Computed values

B19 TiAu martensite
functional: AM05
mean atomic volume: 16.1 Å3/atom
experiment: TiAu (Pm-3m): volume 17.23 Å³/atom (diffraction)